First-principles data

AuAgZn$_6$ (R$\bar{3}$m), at 7.5 GPa by LDA -> density of electronic states g(E) within roughly 0.2 eV on either side of the Fermi level 0.197 states/eV per atom
Ge2ZrHfO6 (P4/mmm) by PBE (remark: doubtful) -> hole effective mass m$_h$* harmonically averaged over directions 1.766 m₀
TiSn$_2$S$_4$Se$_2$ (P$\bar{3}$m1), +0.8% biaxial strain in the (0001) plane by PBE+D3(BJ) -> cell volume per atom 22.4 Å3/atom
TiZn2 (P63/mmc) by PBE -> cell volume per atom 15.2 Å3/atom [observed: volume 15.19 Å³/atom (diffraction)]
CoIr$_2$ (P$\bar{3}$m1), +2% biaxial strain in the (0001) plane by LDA -> magnetization M 0.46 μ_B/atom
rock-salt TiN (Fm-3m), +2.4% biaxial strain in the (111) plane, other dimensions held by PBE -> density of electronic states g(E) within roughly 0.2 eV on either side of the Fermi level 0.437 states/eV per atom, average v$_F$ 6.809 10⁵ m/s, energy difference ΔE with respect to the unstrained lattice 21.98 meV per atom, avg. in-plane stress (+ = tension) 14.25 GPa
Hf4ZrSe10 (P-3m1), -1.6% biaxial strain in the (0001) plane by r2SCAN+D3(BJ) -> strain perpendicular to the (0001) plane 0.690 %
As$_2$SeTe$_2$ (R$\bar{3}$m) by PBE+D4 -> bulk modulus K 44 GPa
HfZrWC (P$\bar{6}$m2) by MACE-MPA-0 (machine-learned potential) -> lowest optical phonon frequency at Γ (imaginary shown as negative) 11.33 cm-1
LuAgNF (R3m) by PET-MAD-S 1.6+D3(BJ) (machine-learned potential) -> lowest optical phonon frequency at Γ (imaginary shown as negative) 54.77 cm-1
WMoS$_3$Se, ultrathin sheet by LDA (remark: doubtful) -> EA 4.46 eV
cubic BaZrO3 (Pm-3m) by PBE -> cell volume per atom 15.1 Å3/atom [observed: volume 14.73 Å³/atom (diffraction)]
Na3Li3As2 (P3m1) by r2SCAN -> hole effective mass m$_h$* harmonically averaged over directions 0.448 m₀
h-BN (P63/mmc), +2.4% biaxial strain in the (0001) plane, other dimensions held by LDA (VWN) -> conduction-band effective mass 0.50 m₀
Mg4HfSnSi2N8 (P1) by PET-OMat-S (machine-learned potential) -> bulk modulus K 140 GPa
Tl2Ba2CuO6 (I4/mmm), +2.25% biaxial strain in the (100) plane, other dimensions held by PBE -> density of electronic states g(E) within roughly 0.4 eV on either side of the Fermi level 0.112 states/eV per atom, near-E$_F$ spin polarization -6.58 %, maximum atom-resolved spin moment 0.112 μB, energy difference ΔE with respect to the unstrained lattice 6.507 meV per atom